DFT results

Calculations on BaCaP2Zn [Cmc21, No. 36] with SG4 yield a mean atomic volume of 24 Å3/atom.

With hybrid DFT (HSE06), we obtain for HfSi4Ti2W [Pmm2, No. 25] (at 9 GPa) a mean atomic volume of 15 Å3/atom.

Calculations on GeO8ScSiTa [I-4m2, No. 119] (+0.8% biaxial strain in the (001) plane) with PET-MAD-S 1.6 (machine-learned potential) yield a mean atomic volume of 11 Å3/atom.

Calculations on C3Te8 [P-1, No. 2] with r2SCAN+D3(BJ) yield a mean atomic volume of 29 Å3/atom.

With PET-OMat-S (machine-learned potential), we obtain for ordered HgSe0.5Te0.5 [Cm, No. 8] a mean atomic volume of 34 Å3/atom.

Calculations on AgGdMg2 [I4/mmm, No. 139] (at 4.5 GPa) with DFT (PBEsol) yield a mean atomic volume of 20 Å3/atom.

Calculations on Ag4Co3Cu [P2/m, No. 10] with EAM (force field) yield a mean atomic volume of 14 Å3/atom.

With DFT (PBEsol), we obtain for La2Mg [I4/mmm, No. 139] (at 4.5 GPa) a mean atomic volume of 28 Å3/atom.

With DFT (PBEsol), we obtain for HfPtMn [I4mm] a mean atomic volume of 16 Å3/atom.

With DFT (PBEsol), we obtain for BaF6Se [C2, No. 5] a mean atomic volume of 15 Å3/atom.

Calculations on RbGaP [C2/m] with DFT (PBEsol) yield a mean atomic volume of 25 Å3/atom.

Calculations on Cd2CuS4Sn [Imm2, No. 44] with r2SCAN+rVV10 yield a mean atomic volume of 22 Å3/atom.

Calculations on Hf2Mo3N4 [P-3m1, No. 164] with PET-OMat-S (machine-learned potential) yield a mean atomic volume of 12 Å3/atom.

Calculations on Rh (+1% uniaxial strain along [110]) with DFT (PBEsol) yield a mean atomic volume of 14 Å3/atom. In the lab, unstrained Rh (Fm-3m) shows a volume of 13.75 Å³/atom (diffraction).

With DFT (PBEsol), we obtain for CoRu4Zr5 [P4/mmm, No. 123] a mean atomic volume of 17 Å3/atom.

With BEEF-vdW, we obtain for Se3Ti2 [R-3m, No. 166] a mean atomic volume of 22 Å3/atom.